First-principles data

At the DFT-r2SCAN level, Ba4ZrTi3O12 (R-3m) shows a rate of change of the top mode's frequency with pressure of 8.5 cm-1/GPa, a −∂ln ν/∂ln V for the topmost phonon mode of 1.40, a minimum phonon Gruneisen parameter with a low-frequency cutoff of 50 cm-1 of -2.7 and an elastic bulk modulus of 137 GPa.

At the DFT-r2SCAN level, La2InGe2 (P4/mbm) shows a rate of change of the top mode's frequency with pressure of 3.4 cm-1/GPa, a −∂ln ν/∂ln V for the topmost phonon mode of 0.95, a minimum phonon Gruneisen parameter with a low-frequency cutoff of 50 cm-1 of 0.5 and an elastic bulk modulus of 61 GPa.

According to DFT-r2SCAN, Y4RhAl (F-43m) has a rate of change of the top mode's frequency with pressure of 7.7 cm-1/GPa, a −∂ln ν/∂ln V for the topmost phonon mode of 2.10, a minimum phonon Gruneisen parameter with a low-frequency cutoff of 50 cm-1 of 0.3 and an elastic bulk modulus of 66 GPa.

According to DFT-r2SCAN, CeCoGeH (P4/nmm) has a rate of change of the top mode's frequency with pressure of 13.2 cm-1/GPa, a −∂ln ν/∂ln V for the topmost phonon mode of 0.98, a minimum phonon Gruneisen parameter with a low-frequency cutoff of 50 cm-1 of 0.68 and an elastic bulk modulus of 66 GPa.

According to DFT-r2SCAN, cubic Zr3N4 has a rate of change of the top mode's frequency with pressure of 1.8 cm-1/GPa, a −∂ln ν/∂ln V for the topmost phonon mode of 0.53 and an elastic bulk modulus of 194 GPa. Experimentally, it has a bulk modulus of 219 GPa (cubic (c-Zr3N4)).

At the DFT-r2SCAN level, HoFe2B2 (I4/mmm) shows a rate of change of the top mode's frequency with pressure of 4.7 cm-1/GPa, a −∂ln ν/∂ln V for the topmost phonon mode of 1.09, a minimum phonon Gruneisen parameter with a low-frequency cutoff of 50 cm-1 of 0.14 and an elastic bulk modulus of 129 GPa.

At the r²SCAN+rVV10 level, Ta2Mo2O11 (R-3m) shows a rate of change of the top mode's frequency with pressure of 7.6 cm-1/GPa, a −∂ln ν/∂ln V for the topmost phonon mode of 0.26, a minimum phonon Gruneisen parameter with a low-frequency cutoff of 50 cm-1 of -0.55 and an elastic bulk modulus of 37 GPa.

At the DFT-r2SCAN level, LiSr2ReN4 (P21/m) shows a rate of change of the top mode's frequency with pressure of 5.0 cm-1/GPa, a −∂ln ν/∂ln V for the topmost phonon mode of 0.43, a minimum phonon Gruneisen parameter with a low-frequency cutoff of 50 cm-1 of 0.12 and an elastic bulk modulus of 82 GPa.

At the r²SCAN+rVV10 level, Ga4BiAs3 (P-43m) shows a rate of change of the top mode's frequency with pressure of 5.2 cm-1/GPa, a −∂ln ν/∂ln V for the topmost phonon mode of 1.36, a minimum phonon Gruneisen parameter with a low-frequency cutoff of 50 cm-1 of -1.5 and an elastic bulk modulus of 64 GPa.

At the r²SCAN+rVV10 level, CuGa3As2Te2 (P-4m2) shows a rate of change of the top mode's frequency with pressure of 4.3 cm-1/GPa, a −∂ln ν/∂ln V for the topmost phonon mode of 1.07, a minimum phonon Gruneisen parameter with a low-frequency cutoff of 50 cm-1 of -1.1 and an elastic bulk modulus of 66 GPa.

According to DFT-r2SCAN, Lu3AlO6 (Cmc2_1) has a rate of change of the top mode's frequency with pressure of 4.6 cm-1/GPa, a −∂ln ν/∂ln V for the topmost phonon mode of 0.99, a minimum phonon Gruneisen parameter with a low-frequency cutoff of 50 cm-1 of 0.65 and an elastic bulk modulus of 165 GPa.

According to DFT-r2SCAN, LaGeBO5 stillwellite (P3_1) has a rate of change of the top mode's frequency with pressure of 4.6 cm-1/GPa, a −∂ln ν/∂ln V for the topmost phonon mode of 0.59, a minimum phonon Gruneisen parameter with a low-frequency cutoff of 50 cm-1 of -1.9 and an elastic bulk modulus of 142 GPa.

At the DFT-r2SCAN level, Ag3Zn2F7 (I4/mmm) shows a rate of change of the top mode's frequency with pressure of 13.1 cm-1/GPa, a −∂ln ν/∂ln V for the topmost phonon mode of 2.38, a minimum phonon Gruneisen parameter with a low-frequency cutoff of 50 cm-1 of -0.4 and an elastic bulk modulus of 86 GPa.

According to DFT-r2SCAN, Ruddlesden-Popper Sr2HfO4 has a rate of change of the top mode's frequency with pressure of 9.7 cm-1/GPa, a −∂ln ν/∂ln V for the topmost phonon mode of 2.10, a minimum phonon Gruneisen parameter with a low-frequency cutoff of 50 cm-1 of -0.51 and an elastic bulk modulus of 133 GPa.

At the DFT-r2SCAN level, Ba2ZnSi2O7 (C2/c) shows a rate of change of the top mode's frequency with pressure of 5.2 cm-1/GPa, a −∂ln ν/∂ln V for the topmost phonon mode of 0.45, a minimum phonon Gruneisen parameter with a low-frequency cutoff of 50 cm-1 of 0.1 and an elastic bulk modulus of 83 GPa.

According to DFT-r2SCAN, Ca2HfZrO6 (P21/c) has a rate of change of the top mode's frequency with pressure of 4.7 cm-1/GPa, a −∂ln ν/∂ln V for the topmost phonon mode of 0.99, a minimum phonon Gruneisen parameter with a low-frequency cutoff of 50 cm-1 of 0.5 and an elastic bulk modulus of 166 GPa.

According to DFT-r2SCAN, Sr2ZnS3 (Pnma) has a rate of change of the top mode's frequency with pressure of 5.4 cm-1/GPa, a −∂ln ν/∂ln V for the topmost phonon mode of 0.86, a minimum phonon Gruneisen parameter with a low-frequency cutoff of 50 cm-1 of 0.8 and an elastic bulk modulus of 52 GPa.

According to DFT-r2SCAN, ZrGe2 (Cmcm) has a rate of change of the top mode's frequency with pressure of 4.0 cm-1/GPa, a −∂ln ν/∂ln V for the topmost phonon mode of 1.82, a minimum phonon Gruneisen parameter with a low-frequency cutoff of 50 cm-1 of 1.3 and an elastic bulk modulus of 115 GPa.

At the DFT-r2SCAN level, alpha-SrSiO3 (C2/c) shows a rate of change of the top mode's frequency with pressure of 7.2 cm-1/GPa, a −∂ln ν/∂ln V for the topmost phonon mode of 0.49, a minimum phonon Gruneisen parameter with a low-frequency cutoff of 50 cm-1 of -0.06 and an elastic bulk modulus of 78 GPa. In experiments on SrSiO3 (Pm-3m), the bulk modulus is 211 GPa (diamond-anvil cell P-V data).

According to DFT-r2SCAN, reidite (ZrSiO4) has a rate of change of the top mode's frequency with pressure of 4.4 cm-1/GPa, a −∂ln ν/∂ln V for the topmost phonon mode of 1.20, a minimum phonon Gruneisen parameter with a low-frequency cutoff of 50 cm-1 of -0.47 and an elastic bulk modulus of 243 GPa. As measured, ZrSiO4 (zircon, I41/amd) has a bulk modulus of 223.9 GPa (298 K, adiabatic).

At the DFT-r2SCAN level, Li2TaNbO6 (P4mm) shows a rate of change of the top mode's frequency with pressure of 7.9 cm-1/GPa, a −∂ln ν/∂ln V for the topmost phonon mode of 1.12 and an elastic bulk modulus of 130 GPa.

According to r²SCAN+rVV10, In4As3P (Pmm2) has a rate of change of the top mode's frequency with pressure of 6.7 cm-1/GPa, a −∂ln ν/∂ln V for the topmost phonon mode of 1.35, a minimum phonon Gruneisen parameter with a low-frequency cutoff of 50 cm-1 of -2.1 and an elastic bulk modulus of 63 GPa.

At the DFT-r2SCAN level, Be3N2 (Ia-3) shows a rate of change of the top mode's frequency with pressure of 4.7 cm-1/GPa, a −∂ln ν/∂ln V for the topmost phonon mode of 1.07, a minimum phonon Gruneisen parameter with a low-frequency cutoff of 50 cm-1 of 0.23 and an elastic bulk modulus of 227 GPa.

At the r²SCAN+rVV10 level, wurtzite InP (P6_3mc) shows a rate of change of the top mode's frequency with pressure of 6.4 cm-1/GPa, a −∂ln ν/∂ln V for the topmost phonon mode of 1.33, a minimum phonon Gruneisen parameter with a low-frequency cutoff of 50 cm-1 of -1.9 and an elastic bulk modulus of 70 GPa. As measured, InP (F-43m) has a bulk modulus of 71 GPa (from measured elastic constants).